DFT results

Pd2Au2PbSb3 (space group #44) / DFT-r2SCAN / average volume per atom 22.5 Å³ per atom
Rb2SrTa2O7 (space group #139) / DFT-r2SCAN / average volume per atom 15.0 Å³ per atom
Cs4P2O7 (space group C2/m) / DFT-r2SCAN / average volume per atom 20.3 Å³ per atom
RbBeH3 perovskite / DFT-r2SCAN / average volume per atom 10.5 Å³ per atom; vs observed: RbBeH3 (P21/c): volume = 19.37 Å³/atom (diffraction)
Fe3Be2Ge (space group P-3m1), no spin / DFT-r2SCAN / average volume per atom 9.7 Å³ per atom
Li2AlCrS4 (space group #10) / DFT-PBE / average volume per atom 15.9 Å³ per atom
Mn4Rh (space group #87) / DFT-PBE / average volume per atom 12.4 Å³ per atom
Ba(OH)2·2H2O (space group #8) / r2SCAN+rVV10 / average volume per atom 9.4 Å³ per atom